Computed values

a (010)-oriented PtHfSi2 surface (No. 26) (13.6 Å film) was studied in DFT-PBE, where its WF equals 3.4 eV.
Within DFT-PBE, a (10-10)-oriented CuBa surface (No. 194) (3.9 Å film) is found to have a WF of 2.6 eV. In the lab, CuBa (P63/mmc) shows a work function of 2.5 eV.
A neutral N vacancy in HfNbCN (R3m) (28-atom cell, from the pure elements) was studied in MACE-MPA-0 (machine-learned potential), where its defect formation enthalpy ΔHf equals 2.6 eV.
a (001)-oriented LuNaO2 surface (No. 141) (10.1 Å film) was studied in PBE0@PBE, where its ionisation energy equals 6.1 eV.
Within PW91, a (110)-oriented zinc-blende indium(III) antimonide surface (9.4 Å film) (remark: doubtful: it includes the strain energy of another functional's geometry) is found to have a surface energy per unit area of 0.4 J/m^2.
Neutral V_Si (site 3 of 4) in ordered Hf0.5Ti0.5IrSi2 (No. 6) (32-atom cell) was studied in DFT-PBEsol, where its density of electronic states g(E) within roughly 0.4 eV on either side of the Fermi level equals 0.518 states/eV per atom.
Within optB88-vdW, the (100) surface of anatase TiO2 (I41/amd) (3.8 Å film) is found to have an ionisation energy of 7.7 eV. In experiments on TiO2 (anatase, I41/amd), the ionisation energy is 7.3 eV (valence band maximum relative to vacuum).
Within DFT (r2SCAN), a (101)-oriented ThCr2Si2-type Rh2BaAs2 surface (3.8 Å film) is found to have a WF of 4.4 eV.
ordered Sn0.375Si0.125Ge0.5 (No. 215) was studied in PET-OMAD-S (machine-learned potential), where its Hill-averaged shear modulus GH equals 24.69 GPa, its VRH-averaged elastic modulus E equals 64.34 GPa, its formation energy referenced to the F-43m phases of SiGe and SnGe equals 24.33 meV atom⁻¹, its isotropic Poisson ratio (VRH) equals 0.303, its HV (empirical estimate) equals 3.728 GPa and its isotropic aggregate VP equals 4.066 km s⁻¹.
a (110)-oriented cesium chloride surface (No. 221) (16.8 Å film) was studied in PET-OMat-S (machine-learned potential), where its surface energy per unit area equals 0.1 J/m^2.
Within DFT-PBE, a (11-20)-oriented CrNaSe2 surface (No. 166) (3.7 Å film) is found to have a net spin moment of 0.8 μB/atom.
a (110)-oriented CuAu-type BiLi surface (9.4 Å film) was studied in DFT-PBEsol, where its mean NN distance equals 3.029 angstrom, its slab thickness d between the centres of the outermost atoms equals 6.877 angstrom and its minimum distance between any two atoms equals 3.001 angstrom.
A neutral P vacancy in Al3PAs2 (P3m1) (24-atom cell, from the pure elements) was studied in PET-OMat-S (machine-learned potential), where its defect formation enthalpy ΔHf equals 3.9 eV.
a (10-10)-oriented Na3As-type sodium antimonide surface (9.3 Å film) was studied in DFT (r2SCAN) (remark: doubtful: it includes the strain energy of another functional's geometry), where its surface energy per unit area equals 0.7 J/m^2.
MgCdZn2O4 (Amm2) was studied in r2SCAN+rVV10, where its mean atomic volume equals 13 Å^3/atom.
Within DFT-PBE, CuCrS2 (R3m) is found to have a cell length a of 3.524 angstrom and a unit-cell parameter c of 18.38 angstrom. Measurements on it find a = 3.482, c = 18.686 Å (diffraction).
scandium aluminate (No. 161) was studied in SevenNet-0 (machine-learned potential), where its mean atomic volume equals 10 Å^3/atom. In the lab, ScAlO3 (Pnma) shows a volume of 9.30 Å³/atom (diffraction).
The (010) surface of Ge2STe (Cm) (10.1 Å film) was studied in DFT-PBE, where its calculated bandgap energy equals 0.8 eV.
A two-dimensional structure of Janus SnSSe (3 layers) was studied in PBE+D3(BJ), where its cleavage energy equals 0.4 J/m^2.
Within MACE-MPA-0+D3(BJ) (machine-learned potential), ZnCdGeO4 (No. 51) is found to have a Hill-averaged shear modulus GH of 54.82 GPa, a VRH-averaged elastic modulus E of 146.3 GPa, an isotropic Poisson ratio (VRH) of 0.335, an isotropic aggregate VP of 5.955 km s⁻¹, an aggregate shear-wave velocity VS of 2.968 km s⁻¹ and an elastic-constant Debye temperature TD of 433.2 K.
Within MACE-MPA-0 (machine-learned potential), TaScGe4 (No. 22) is found to have a mean atomic volume of 17 Å^3/atom.
Within r2SCAN+rVV10, HfTiN2 (P4/mmm) (remark: doubtful: it includes the strain energy of another functional's geometry) is found to have a formation energy per atom of -2.0 eV/atom.
Within vdW-DF-cx, a two-dimensional structure of SnZrSe4 (No. 10) (1 layer) is found to have a density of electronic states g(E) within roughly 0.2 eV on either side of the Fermi level of 0.220 states/eV per atom.
Within DFT-PBE, Ru2N (No. 166) is found to have a mean atomic volume of 11 Å^3/atom.